| compound | symmetry | case | experimental value | theory | remark | result |
|---|---|---|---|---|---|---|
| MnP-type NiSi | - | (001)-plane biaxial strain: +0.8% | - | DFT-PBE | - | electronic density of states near the Fermi level (within about 0.2 eV) 0.278 states/eV per atom; E_strain 1.237 meV atom⁻¹; average in-plane stress (tensile positive) 2.133 GPa |
| B2 AuZn | Pm-3m | - | - | rVV10 | - | electronic density of states near the Fermi level (within about 0.2 eV) 0.250 states/eV per atom; ⟨v_F⟩ 14.47 10⁵ m/s |
| RuNbO₄ | No. 65 | - | - | DFT-PBEsol | - | electronic density of states near the Fermi level (within about 0.2 eV) 0.685 states/eV per atom; spin polarisation near the Fermi level -12.72 %; maximum spin magnetic moment on a single atom 0.123 Bohr magnetons |
| WTiO4 | I-4m2 | at 5 GPa | - | PW91 | - | electronic density of states near the Fermi level (within about 0.2 eV) 0.280 states/eV per atom |
| SnPtTe₄ | No. 164 | - | - | r2SCAN+rVV10 | - | electronic density of states near the Fermi level (within about 0.2 eV) 0.421 states/eV per atom |
| HgCu₂ | No. 164 | - | - | DFT (LDA) | - | electronic density of states near the Fermi level (within about 0.2 eV) 0.304 states/eV per atom |
| Fe₂PtCo | No. 139 | in the Fe₂PtPd lattice | - | DFT (LDA) | - | electronic density of states near the Fermi level (within about 0.2 eV) 1.071 states/eV per atom; ⟨v_F⟩ 3.059 10⁵ m/s; spin polarisation near the Fermi level -61.57 %; maximum spin magnetic moment on a single atom 2.700 Bohr magnetons |
| PdNiGeSi | No. 26 | +2% (001) biaxial strain, out-of-plane dimension fixed | - | DFT-PBE | - | electronic density of states near the Fermi level (within about 0.2 eV) 0.311 states/eV per atom; E_strain 9.787 meV atom⁻¹; average in-plane stress (tensile positive) 5.153 GPa |
| WMoSi2C4 | P3m1 | -0.5% biaxial strain in the (0001) plane | - | DFT (LDA) | - | electronic density of states near the Fermi level (within about 0.2 eV) 0.396 states/eV per atom |
| FeBiO₃ | No. 221 | - | FeBiO3 (R3c): ordered moment 3.9 μB (for Fe, give or take 0.2, including the spin that spreads onto neighbouring oxygen, at 5 K, by inelastic neutron scattering, on a single crystal) | DFT (r2SCAN) | - | electronic density of states near the Fermi level (within about 0.2 eV) 0.402 states/eV per atom; spin polarisation near the Fermi level -43.31 %; maximum spin magnetic moment on a single atom 3.359 Bohr magnetons |
| InGa₃N₂As₂ | No. 6 | ε = +1% along [010], all other strain components zero | - | WC | - | electronic density of states near the Fermi level (within about 0.2 eV) 0.124 states/eV per atom; E_strain 0.787 meV atom⁻¹; uniaxial normal stress (compression negative) 1.314 GPa |
| L11 PtCu | No. 166 | - | - | DFT-PBEsol | - | electronic density of states near the Fermi level (within about 0.2 eV) 0.419 states/eV per atom; ⟨v_F⟩ 7.490 10⁵ m/s; directionally averaged bare plasma frequency 7.080 eV; Drude plasma frequency for light polarized in the basal plane 7.944 eV; c-axis Drude plasma frequency 4.914 eV; direction-averaged resistivity scaling figure of merit (ρ_0λ) 7.993 10⁻¹⁶ Ω m² |
| InAlTe3 | Cm | - | - | rSCAN | - | electronic density of states near the Fermi level (within about 0.2 eV) 0.216 states/eV per atom |
| hcp Cd | P63/mmc | +2% biaxial strain in the (0001) plane | - | DFT-PBE | - | electronic density of states near the Fermi level (within about 0.2 eV) 0.324 states/eV per atom; average in-plane stress (tensile positive) 1.518 GPa |
| HfMoN₂ | No. 187 | - | - | RPBE | - | electronic density of states near the Fermi level (within about 0.2 eV) 0.644 states/eV per atom; ⟨v_F⟩ 2.670 10⁵ m/s |
| VTa | No. 166 | - | - | r2SCAN+rVV10 | - | electronic density of states near the Fermi level (within about 0.2 eV) 1.638 states/eV per atom; ⟨v_F⟩ 3.799 10⁵ m/s |
| WMo3SeTe7 | - | sheet | - | RPBE | - | electronic density of states near the Fermi level (within about 0.2 eV) 0.286 states/eV per atom |
| NbVN₂ | No. 156 | - | - | DFT-PBE | - | electronic density of states near the Fermi level (within about 0.2 eV) 0.580 states/eV per atom; ⟨v_F⟩ 2.578 10⁵ m/s |
| PtMnO₄ | No. 65 | - | - | rVV10 | - | electronic density of states near the Fermi level (within about 0.2 eV) 0.332 states/eV per atom; spin polarisation near the Fermi level 17.96 %; maximum spin magnetic moment on a single atom 2.625 Bohr magnetons |
| NbSe₂ | - | sheet | - | AM05 | - | electronic density of states near the Fermi level (within about 0.2 eV) 0.899 states/eV per atom |
| NbWO₄ | No. 65 | -2.4% uniaxial deformation along [100] | - | DFT-PBEsol | doubtful: the average over energy may be far from the value at the Fermi level itself, and can even change the other way | electronic density of states near the Fermi level (within about 0.2 eV) 0.470 states/eV per atom |
| TiSSe | P-3m1 | - | - | r2SCAN+rVV10 | - | electronic density of states near the Fermi level (within about 0.2 eV) 0.223 states/eV per atom |
| PbZnS₂ | No. 187 | - | - | DFT-PBE | - | electronic density of states near the Fermi level (within about 0.2 eV) 0.128 states/eV per atom |
| Ga₃Al | No. 187 | - | - | DFT-PBE | doubtful | electronic density of states near the Fermi level (within about 0.2 eV) 0.415 states/eV per atom; ⟨v_F⟩ 12.85 10⁵ m/s |
| CsLaTiNbO₆ | No. 216 | - | - | DFT (r2SCAN) | - | electronic density of states near the Fermi level (within about 0.2 eV) 0.224 states/eV per atom |
| MnFePdNi | No. 65 | P = 1.5 GPa | - | DFT (LDA) | doubtful | electronic density of states near the Fermi level (within about 0.2 eV) 1.169 states/eV per atom |
| beta1-V₂H | - | - | - | AM05 | - | electronic density of states near the Fermi level (within about 0.2 eV) 0.738 states/eV per atom; ⟨v_F⟩ 3.296 10⁵ m/s |
| PdPt₂ | No. 71 | - | - | vdW-DF2 | - | electronic density of states near the Fermi level (within about 0.2 eV) 2.201 states/eV per atom; ⟨v_F⟩ 2.641 10⁵ m/s |
| Na₂PbSnO₄ | No. 187 | P = 2.5 GPa | - | DFT-PBE | - | electronic density of states near the Fermi level (within about 0.2 eV) 0.104 states/eV per atom |
| AgCuSnBi | No. 156 | - | - | rev-vdW-DF2 | - | electronic density of states near the Fermi level (within about 0.2 eV) 0.410 states/eV per atom; ⟨v_F⟩ 8.200 10⁵ m/s |
| CuCo₂AlO₄ | No. 12 | - | - | DFT-PBEsol | - | electronic density of states near the Fermi level (within about 0.2 eV) 0.335 states/eV per atom |
| NiCu₇ | No. 12 | (001)-plane biaxial strain: +1.2% | - | DFT-PBE | - | electronic density of states near the Fermi level (within about 0.2 eV) 0.382 states/eV per atom |